ZnAl2Se4 (P-42m)
functional: HSE06 hybrid DFT
calculated band gap: 3.1 eV
measured: ZnAl2Se4 (I-4): band gap = 3.52 eV (13 K, optical energy gap)

CsBrF2 (Pnnm, orthorhombic), +1.5% biaxial strain in the (010) plane, other dimensions held
functional: evGW0@r2SCAN
calculated band gap: 8.2 eV

Zr3CuPtNiAl3 (P-6, hexagonal)
functional: HSEsol+SOC
calculated band gap: 0.0 eV

Ta2NbCN2 (Pm), +4.5% shear strain between [100] and [010]
functional: HISS+SOC
calculated band gap: 0.0 eV

Mg2Zr2Li (I4/mmm)
functional: HSE12
remark: doubtful: it relaxed to a cell whose proportions differ from the given one's by over 8%
calculated band gap: 0.0 eV

In2GaTe2Se (P-3m1, trigonal), -1.5% biaxial strain in the (11-20) plane
functional: HSE06 hybrid DFT
calculated band gap: 0.0 eV

BaLaZn2Si2 (P-3m1, trigonal)
functional: sX-LDA
calculated band gap: 0.0 eV

Ga2GeSe (I-42d), at 4 GPa
functional: DFT (PBEsol)
calculated band gap: 0.7 eV